Cs2LiMn(CN)6 (Fm-3m): theory against experiment

Volume
- calculated, PBE: 19.25 Å³/atom
- calculated, SevenNet-0 (machine-learned potential): 19.54 Å³/atom
- calculated, r2SCAN: 18.74 Å³/atom
- experiment: 18.96 Å³/atom (diffraction)

Lattice constant a
- calculated, PBE: 10.72 Å
- experiment: 10.667 Å (diffraction)